Formula; Space group; System; Method; Remark; Result; observed
GaSe (gallium selenide); -; freestanding sheet, bilayer, parallel stacking, Se above a hollow site; PBE+D3(BJ); -; ionization potential (IP) 5.46 eV; -
CoRhMn2; #225; -; LDA; -; "density of electronic states g(E) within roughly 0.4 eV on either side of the Fermi level 0.885 states/eV per atom; degree of spin polarisation around E_F 55.62 %; largest local magnetic moment (spin contribution) 2.909 Bohr magnetons"; -
WSSe; -; freestanding sheet, bilayer, parallel stacking, S over Se; PBE; -; calculated band gap 1.06 eV; -
wurtzite indium phosphide; -; -; HSE06; -; calculated band gap 1.28 eV; InP (P63mc): band gap 1.42 eV (nanostructure, 300 K, photoluminescence)
MoTe2 (molybdenum ditelluride); -; freestanding sheet, bilayer, 180° twist, Te above a hollow site; PBEsol; -; ionization potential (IP) 4.00 eV; -
InS (indium monosulfide); -; freestanding sheet, bilayer, 180° twist, S above a hollow site; r²SCAN; -; EA 4.61 eV; -
Co2NiPtCu4; P4mm; 1 + 1 superlattice; PET-OMat-S (machine-learned potential); -; V/N 12.0 Å³ per atom; -
VAsBr; -; freestanding sheet, bilayer, 180° twist, As above a hollow site; PBE+D3(BJ); doubtful; vacuum work function 4.08 eV; -
NbWRe; Cmme; 2 + 2 superlattice; MACE-MPA-0 (machine-learned potential); -; K_0 345 GPa; -
ferroelectric LiNbO3; R3c; -; HSE06@PBE; -; calculated band gap 5.45 eV; band gap 4.0 eV (approximate value)
ordered W0.5Mo0.5PSb0.5As0.5; #8; superlattice with 1/1 periodicity; LDA+SOC; -; density of electronic states g(E) within roughly 0.4 eV on either side of the Fermi level 0.427 states/eV per atom; -
Co2NiTiSi2; #26; superlattice with 1/1 periodicity; PBEsol; -; V/N 11.8 Å³ per atom; -